A (100) surface slab of ordered Hf0.8Ti0.2C (thickness ≈ 7 Å, indexed as {310} in the underlying cubic cell, Ge substituted for the outermost C) was studied in HSEsol+SOC, where its mean density of states in a window of roughly ±0.2 eV centred on EF equals 0.300 states/eV per atom.
A (110) slab of HfTa5Mo4 in P4/mmm, tetragonal (film 6.8 angstroms in thickness) was studied in DFT (PBEsol), where its γ_surf equals 2.77 J m⁻².
Within DFT (r2SCAN), a (010) slab of V5Co in Cmmm, orthorhombic (film 6.1 angstroms in thickness) is found to have a mean density of states in a window of roughly ±0.2 eV centred on EF of 1.440 states/eV per atom.
A (100) slab of Mg2CdS2Se in Cmc2_1, orthorhombic (film 12.3 angstroms in thickness) was studied in MACE-MPA-0+D3(BJ) (machine-learned potential), where its γ_surf equals 0.71 J m⁻².
Within SevenNet-l3i5 (machine-learned potential), bct tin in I4/mmm, tetragonal is found to have an average volume per atom of 28.1 Å^3/atom. When Sn (I4/mmm) is measured, the volume is 29.51 Å³/atom (diffraction).
Fe2CoPd3 in P4/mmm was studied in DFT (PBEsol), where its speed of sound (shear waves, polycrystal) equals 2.998 km/s and its elastic-constant Debye temperature TD equals 423.4 K.
Within DFT-LDA, the (001) surface of Sr8N4O in F-43m (5.4 Å film) (remark: doubtful) is found to have an E_vac − EF of 2.59 eV.
Be_Ga in wurtzite gallium(III) nitride (1-in-18 replacement) was studied in DFT (r2SCAN), where its substitutional energy equals 1.21 eV.
Within GW (G₀W₀@r2SCAN), a two-dimensional crystal of HfSnS4 is found to have a theoretical maximum gap around the Fermi energy of 2.780 eV and a theoretical energy gap between occupied and unoccupied states of 2.780 eV.
Cu_Ag in Sr2Ir3AgSn4 in P-4m2, tetragonal (1-in-4 replacement) was studied in MACE-MPA-0 (machine-learned potential), where its substitutional energy equals -0.05 eV.
A two-dimensional crystal of ordered Hf0.5Ti0.5Te2 in P2/m, monoclinic (3L) was studied in optB88-vdW, where its E_vac − EF equals 5.09 eV.
TiFe2Al in Fm-3m, cubic was studied in DFT (r2SCAN), where its mean density of states in a window of roughly ±0.4 eV centred on EF equals 0.774 states/eV per atom, its spin polarization P close to the Fermi level equals -78.89 % and its largest single-site spin moment (m_max) equals 0.758 μ_B.